Calculated properties

Within TPSS, ScPb2BiO6 [Amm2] is found to have a volume of 14.9 Å³/atom. MnFeNi2 [Cmmm] was studied in MEAM (force field), where its volume equals 11.6 Å³/atom. orthorhombic PdPtSi₂ [Pmc2₁] (under biaxial strain of +2% in the (001) plane) was studied in PBEsol, where its volume equals 15.1 Å³/atom. AuCuCoSn [P3m1] was studied in vdW-DF-C09, where its volume equals 16.6 Å³/atom. Within PBE, rhombohedral RbK₃SeTe₄ [R3m] is found to have a volume of 43.4 Å³/atom. SrHfCO [R3m] (-0.8% biaxial strain in the (0001) plane) was studied in PET-OMat-S (machine-learned potential), where its volume equals 15.0 Å³/atom. hexagonal AgC₁₂ [P6/mmm] was studied in GFN1-xTB (tight binding), where its volume equals 11.2 Å³/atom. cubic HgCs₂Se [Fm-3m] was studied in PBE+D3(BJ), where its volume equals 39.1 Å³/atom. Within PBE, rhombohedral SnZn₂GeO₆ [R3] (under biaxial strain of +3% in the (10-10) plane) is found to have a volume of 11.2 Å³/atom. rhombohedral Co₃Mg₂LiO₈ [R3m] was studied in SevenNet-0 (machine-learned potential), where its volume equals 10.0 Å³/atom. Within PBEsol, Sc7AlN8 [C2/m] (+0.5% uniaxial strain along [010]) is found to have a volume of 10.9 Å³/atom. Within PET-OMAD-S (machine-learned potential), monoclinic Zn₂CdMgS₄ [Pm] is found to have a volume of 21.4 Å³/atom. Within r2SCAN+rVV10, monoclinic ZrS₃ [P2₁/m] is found to have a volume of 20.9 Å³/atom. Within r2SCAN, NbCoSn [F-43m] (-0.75% biaxial strain in the (001) plane) is found to have a volume of 17.2 Å³/atom. When unstrained NbCoSn (F-43m) is measured, the volume is 17.57 Å³/atom (diffraction). cubic NbTaNa₂Se₆ [Fm-3m] (at p = 4 GPa) was studied in PBE+rVV10L, where its volume equals 24.9 Å³/atom. Within PET-OMat-S (machine-learned potential), rhombohedral Ru₃Ta₃Nb₂ [R-3m] is found to have a volume of 16.9 Å³/atom.